Formula	Space group	experiment	Theory	Bulk modulus [GPa]
BaOSrTe	P4/mmm, #123	-	MACE-MPA-0+D3(BJ) (machine-learned potential)	41
WMo3N4	P2/m	-	PBE	358
wurtzite CdS	P63mc	bulk modulus 60.7 GPa (greenockite, single crystal, 298 K, adiabatic, constant electric field)	PBEsol	62
ZrRuN2	P4/mmm	-	PBEsol	290
ZnHgSe2	P-4m2	-	Stillinger-Weber (force field)	58
W2VSi6	C2/m	-	PET-OMat-S (machine-learned potential)	198
TaTiW2	Pmmm, #47	-	PET-MAD-S 1.6 (machine-learned potential)	186
Lu4O4Se4Ti	C2/m, #12	-	MACE-MPA-0 (machine-learned potential)	80
alpha-Al2O3	-	bulk modulus 252 GPa (300 K, isothermal, isotropic average from single-crystal moduli)	r²SCAN	256
AsNb	I41md, #109	bulk modulus 179.6 GPa (tetragonal, powder, 300 K, high-pressure XRD)	PBEsol	177
fluorite-type In2Pt	-	-	r²SCAN	107
Hf3N4Ti	Cmmm, #65	-	r²SCAN+D3(BJ)-ATM	280